First-principles data

formula; space group; case; experimental value; theory; result
fergusonite LaNbO4; C2/c; +1.2% biaxial strain in the (001) plane; unstrained LaNbO4 (C2/c): volume 13.85 Å³/atom (diffraction); DFT-PBEsol; volume 14 Å³/atom
Y2SnS; R-3m; -; -; PET-OMAD-S (machine-learned potential); "elastic constant C44 55.27 GPa; Poisson's ratio (Hill average) 0.336; longitudinal speed of sound in a polycrystal 4.439 km/s; transverse speed of sound in a polycrystal 2.205 km/s; elastic Debye temperature 256.1 K"
KNa2AsO4; I-42m; -; -; LAK; calculated band gap 4.3 eV
HfSiS4; I41/amd; -; -; DFT-HSE06; calculated band gap 2.7 eV